Computed values

Crystal	Symmetry	System	measured	Theory	Atomic volume [Å³ per atom]
rutile tin(IV) oxide	P42/mnm	(001) biaxial strain, ε = +4.5%	unstrained SnO2 (P42/mnm): volume = 11.97 Å³/atom (diffraction)	GGA-PBEsol	13.0